Computed values

formula	symmetry	method	RI at 589 nm (incl. excitons)	observed
ordered MgAl0.5Ga1.5O4	R-3m	G0W0+BSE	1.858	-
Mg2GeO4	Fd-3m	HSE06+BSE	1.795	refractive index = 1.768 (spinel, at 589 nm)
hafnium oxide (HfO2)	P4/nbm	HSE06+BSE	2.283	HfO2 (phase not stated): refractive index = 1.95 (infrared)
Zn2ZrSn3O10	Cm	G0W0+BSE	1.976	-
rutile titanium dioxide	P4_2/mnm	HSE06+BSE	2.716	refractive index = 2.58 (rutile, single crystal, at 633 nm)
BaCa2MgSi2O8	P-3	HSE06+BSE	1.860	-
ordered InGa0.5Al0.5O3	R-3	G0W0+BSE	2.085	-
MgGaAlS3Te	P1	HSE06+BSE	2.632	-
SbH4Br	P4/nmm	HSE06+BSE	2.338	-
ordered Sr2Si0.5Ge0.5O4	F222	HSE06+BSE	1.830	-
Mg5HgO6	C2/m	HSE06+BSE	2.009	-
Mg2Sn2GeO8	C2	G0W0+BSE	1.862	-
fluorite calcium fluoride	-	HSE06+BSE	1.562	refractive index = 1.4 (at 4000 nm)
Sc2In2Al3N7	Cm	HSE06+BSE	2.675	-
ordered Ba0.5Sr0.5ZnO2	Amm2	HSE06+BSE	2.092	-
LuAlO3	Pm-3m	HSE06+BSE	2.175	LuAlO3 (Pnma): refractive index = 1.94 (298 K, Ce-activated)
chalcopyrite silver aluminum sulfide	-	G0W0+BSE	2.493	refractive index = 2.3 (chalcopyrite)
Sc3AlN4	P-43m	HSE06+BSE	2.568	-
Sr2SiGeH12	R-3m	HSE06+BSE	2.361	-
Ba2Y2O5	C2/m	HSE06+BSE	2.109	-
Sc2In2Al2GaN7	Cm	HSE06+BSE	2.767	-
ordered Sc0.2Al0.8N	Immm	HSE06+BSE	2.397	Sc0.2Al0.8N (wurtzite, P63mc): refractive index = 2.124 (film, at 1550 nm, in the basal plane, prism coupling)
ordered AlSi0.5Ge0.5O3	P31m	HSE06+BSE	1.885	-
beta-magnesium pyrophosphate	-	HSE06+BSE	1.728	Mg2P2O7 (monoclinic, P21/c): refractive index = 1.604 (at 589 nm)
Ba2SrSi3O9	R-3m	HSE06+BSE	1.967	-
ordered Al0.5In0.5S	Pmn2_1	HSE06+BSE	3.239	-
Zn3SnSi2O9	C2	HSE06+BSE	1.803	-
Mg2InPN4	Pmn2_1	HSE06+BSE	2.283	-
normal spinel magnesium gallate	-	G0W0+BSE	1.904	refractive index = 1.88 (spinel, single crystal, at 600 nm, ellipsometry)
alpha-PbO2-type tin dioxide	Pbcn	HSE06+BSE	2.139	SnO2 (P42/mnm): refractive index = 1.997 (at 589 nm)
As2SO2	C2	HSE06+BSE	2.573	-
ordered Mg0.75Cd0.25Se	P-43m	HSE06+BSE	2.622	-